Formula, Space group, Method, Remark, Highest zone-center phonon frequency [cm⁻¹], lab value
AlSb, F-43m, DFT-PBE, without LO-TO splitting, 304, highest zone-centre phonon = 319 cm⁻¹ (infrared reststrahlen reflectivity)
trigonal calcium dihydroxide, P3̄m1, hybrid DFT (HSE06), without LO-TO splitting, 3875, "highest zone-centre phonon = 3640 cm⁻¹ (portlandite, powder, FTIR transmittance in KBr pellet)"
rock salt ytterbium(II) sulfide, -, optB88-vdW, without LO-TO splitting, 222, zone-centre TO phonon = 199 cm⁻¹ (IR)
B1 strontium monoselenide, -, r2SCAN+D3, without LO-TO splitting, 140, zone-centre TO phonon = 141 cm⁻¹
hexagonal copper(II) sulphide, -, RPBE, without LO-TO splitting, 418, "CuS (hexagonal covellite, P63/mmc): highest zone-centre phonon = 471 cm⁻¹ (film, Raman spectroscopy)"
cubic caesium silver bismuth bromide, Fm3̄m, optB88-vdW, without LO-TO splitting, 174, "highest zone-centre phonon = 175 cm⁻¹ (single crystal, Raman spectroscopy at 532 nm)"
Mg2Si, Fm-3m, MS2, without LO-TO splitting, 284, highest zone-centre phonon = 267 cm⁻¹ (at 300 K)
zinc blende boron monoarsenide, -, vdW-DF2, without LO-TO splitting, 644, "highest zone-centre phonon = 698 cm⁻¹ (zinc blende, single crystal, 294 K, Raman spectroscopy)"
spinel mercury thiochromite, -, AM05, without LO-TO splitting, 370, -
orthorhombic YFeO3, Pnma, r2SCANh, without LO-TO splitting, 662, -
sylvanite AgAuTe₄, -, optB88-vdW, without LO-TO splitting, 159, "highest zone-centre phonon = 158 cm⁻¹ (300 K, polarized Raman)"
KNb3O8, Cmcm, r2SCAN0, without LO-TO splitting, 1042, -
cubic gallium monoarsenide, -, r2SCAN+D4, without LO-TO splitting, 269, "highest zone-centre phonon = 269.1 cm⁻¹ (polycrystal, 295 K, micro-Raman)"
MgO, Fm-3m, PBE+D3, without LO-TO splitting, 395, "highest zone-centre phonon = 396 cm⁻¹ (rocksalt, single crystal, 300 K, infrared spectroscopic ellipsometry)"
ceria (ceric oxide), Fm3̄m, revTPSS, without LO-TO splitting, 432, highest zone-centre phonon = 465 cm⁻¹ (fluorite)
monoclinic titanium trisulphide, P2₁/m, r2SCAN-L, without LO-TO splitting, 556, "highest zone-centre phonon = 556 cm⁻¹ (monoclinic, 300 K, Raman spectroscopy)"
monoclinic perovskite bismuth manganese trioxide, C2/c, revPBE, without LO-TO splitting, 498, "highest zone-centre phonon = 635 cm⁻¹ (monoclinic distorted perovskite, single crystal, 300 K, Raman)"
monoclinic Eu1 Ge1 K1 S4, P2₁, r2SCAN0, without LO-TO splitting, 435, -
CsCl-type caesium bromide, Pm3̄m, DFT (r2SCAN), without LO-TO splitting, 69, highest zone-centre phonon = 76.39 cm⁻¹ (measured phonon dispersion)
rock salt muriate of potash, -, DFT (r2SCAN), without LO-TO splitting, 145, highest zone-centre phonon = 145.4 cm⁻¹
monoclinic zinc tungsten oxide, -, PBE+D3, without LO-TO splitting, 873, "highest zone-centre phonon = 906.9 cm⁻¹ (wolframite, 298 K, highest Raman-active mode, Ag; infrared modes not listed, Raman spectroscopy)"
zircon-type neodymium orthovanadate, -, vdW-DF3-opt2, without LO-TO splitting, 877, highest zone-centre phonon = 871 cm⁻¹ (Raman)
rock-salt RbF, Fm-3m, "PET-OMAD, harmonic, on a structure that the potential relaxed and DFT didn't", without LO-TO splitting, 147, highest zone-centre phonon = 156 cm⁻¹ (far-infrared reflection)
monoclinic disodium trititanate, P2₁/m, r2SCANh, without LO-TO splitting, 930, -
rock salt europium sulphide, -, DFT (LDA), without LO-TO splitting, 236, "zone-centre TO phonon = 186.5 cm⁻¹ (cubic, 2 K, IR measurement)"
hcp Mg, P63/mmc, "r2SCAN, harmonic", without LO-TO splitting, 264, "highest zone-centre phonon = 7.23 THz (hcp, 290 K, Γ3+ mode, from force-constant fit to measured phonon data)"
chalcopyrite AgGaS2, I-42d, r2SCAN0, without LO-TO splitting, 377, highest zone-centre phonon = 368.3 cm⁻¹ (E(TO) mode)
zincochromite (zinc chromite), -, PBE0, without LO-TO splitting, 701, "highest zone-centre phonon = 688 cm⁻¹ (cubic spinel, single crystal, 300 K, Raman scattering)"
bunsenite (nickelous oxide), -, vdW-DF-cx, without LO-TO splitting, 364, "highest zone-centre phonon = 399 cm⁻¹ (at room temperature, by infrared reflectivity, on a single crystal)"
cubic perovskite rubidium cobalt trifluoride, -, r2SCANh, without LO-TO splitting, 391, highest zone-centre phonon = 372.6 cm⁻¹ (infrared reflectivity fit)
HoPO4, I41/amd, vdW-DF-cx, without LO-TO splitting, 1038, highest zone-centre phonon = 1057 cm⁻¹ (Raman)
cubic strontium titanium trioxide, Pm3̄m, DFT (r2SCAN), without LO-TO splitting, 536, "highest zone-centre phonon = 546 cm⁻¹ (cubic perovskite, earlier experimental reports)"